DFT results

Crystal  Space group  Case  Method  Result  experimental value
CoAg3Al3  R3m, No. 160  (11-20)-oriented surface, 4.3 Å thick  PBEsol+DMFT  long-time d-shell moment in the paramagnet (maximum over sites) 1.183 Bohr magnetons; maximum instantaneous local moment of a d shell 1.676 Bohr magnetons; effective mass enhancement 2.873  -
antiperovskite Na3TeH  -  -  r²SCAN  polycrystalline longitudinal elastic wave velocity vl 4.139 km/s; isotropic aggregate VS 2.562 km/s; elastic-constant Debye temperature TD 304.7 K  -
HoAu2  I4/mmm, No. 139  -  HISS  maximum local spin moment 4.032 Bohr magnetons  ordered moment 6.4 μB (for Ho, neutron powder diffraction)
Sc6CuSe2  P-62m, No. 189  -  PBEsol  B0 83 GPa  -
Mg3Sc4Cu  P4/mmm, No. 123  (110)-oriented surface, 6.9 Å thick  r²SCAN  γ_surf 1.21 J/m²  -
HfTiMoSi6  P2, No. 3  neutral Hf antisite on the Mo site (Hf_Mo), pure-element reservoirs, 36-atom supercell  r²SCAN  formation energy 0.09 eV  -
ZrW2  P63/mmc, No. 194  -  PET-OMat-S (machine-learned potential)  C44 60.18 GPa; ν (Hill average) 0.336; polycrystalline longitudinal elastic wave velocity vl 4.671 km/s; isotropic aggregate VS 2.324 km/s; elastic-constant Debye temperature TD 292.2 K  -
GaSBr  Pmn21, No. 31  freestanding sheet, 1-layer  PBEsol+D3(BJ)  IP 6.68 eV  -
Ti4CoIr3As4  P-43m, No. 215  -  r²SCAN  formation energy from the elements -0.95 eV/atom  -
Sr2Zn3InGe4  P-4m2, No. 115  substitutional Si on the Ge site (Si_Ge) (site 3 of 3), 25% Si substitution  HSE06  density of states N(E) averaged over approximately EF ± 0.4 eV 0.156 states/eV per atom  -
Ge2C  I-4m2, No. 119  substitutional N on the C site (N_C), 10% N substitution  r²SCAN  lattice constant a 3.496 Å; c lattice constant 14.88 Å; average bond length at the dopant site (4 nearest neighbors) 2.090 Å; volume change per atom 0.494 %  -
BaSi6  Cmcm, No. 63  neutral Si vacancy (V_Si) (site 2 of 3), 28 atoms/cell  r²SCAN  density of states N(E) averaged over approximately EF ± 0.4 eV 0.237 states/eV per atom  -
Ta3WC3  R3m  (11-20) surface, 4.6 Å film  HSE06  density of states N(E) averaged over approximately EF ± 0.2 eV 0.292 states/eV per atom  -
MgScCu2  Fm-3m, No. 225  substitutional Sn on the Mg site (Sn_Mg), site fraction 1/8  HSE06  density of states N(E) averaged over approximately EF ± 0.4 eV 0.475 states/eV per atom  -
tetragonal Pb3O4  -  substitutional Al on the Pb site (Al_Pb) (6-fold site), site fraction 1/12  r2SCAN+rVV10  computed widest band gap in the vicinity of the Fermi level 1.498 eV; computed energy gap between occupied and unoccupied states 0.000 eV  Pb3O4 (P42/mbc): band gap 2.1 eV (n-type)
ThOsSi3  I4mm, No. 107  neutral Th antisite on the Os site (Th_Os), 25 atoms/cell  PBEsol  density of states N(E) averaged over approximately EF ± 0.4 eV 0.528 states/eV per atom  -